First-principles data

anatase (TiO2) by optB86b-vdW => mean atomic volume 11.5 A^3/atom; vs experiment: volume = 11.17 Å³/atom (diffraction)
Al2Cu intermetallic in P4/mmm by SevenNet-l3i5 (machine-learned potential) => mean atomic volume 16.3 A^3/atom; vs experiment: Al2Cu (I4/mcm): volume = 14.96 Å³/atom (diffraction)
Sb2 Se2 Te1 in R3m, +1% biaxial strain in the (0001) plane by PBE+D3(BJ) => relative change in the (0001) interplanar spacing -1.060 %
In2GaAs3 (indium gallium arsenide) in I-4m2 by MACE-MPA-0 (machine-learned potential) => B_0 54 GPa
rhombohedral perovskite LaCrO3, +0.75% uniaxial strain along [0001] by DFT-PBEsol => calculated E_g 1.32 eV; vs experiment: unstrained LaCrO3 (orthorhombic, Pnma): optical gap = 3.4 eV (optical measurement)
MnNi2Zn in Pmmm by PBE+rVV10L => mean atomic volume 12.0 A^3/atom
Ba3ZrTi2O9 (barium zirconium titanium oxide) in Amm2, +1% biaxial strain in the (100) plane by PET-MAD-S 1.6+D3(BJ) (machine-learned potential) => mean atomic volume 13.8 A^3/atom
SrCaHf2O6 in Fm-3m by MACE-MPA-0 (machine-learned potential) => mean atomic volume 14.0 A^3/atom
ordered Cd0.5Hg0.5I2, isolated sheet by PBE+D3 => electron affinity χ 4.89 eV
ZrSn4S10 (zirconium tin sulfide) in P-3m1 by PBE+D3(BJ) => orientationally averaged effective hole mass (harmonic average) 0.997 mₑ
ordered AlSe0.5S0.5 in R3m by SevenNet-0+D3(BJ) (machine-learned potential) => mean atomic volume 22.7 A^3/atom
RuCo intermetallic in Pm-3m by DFT (LDA) => DOS within ~0.2 eV of E_F 1.767 states/eV per atom, avg. Fermi velocity v_F 3.026 10⁵ m/s, spin polarisation near the Fermi level -53.47 %, max. atomic spin moment m_s 1.137 μ_B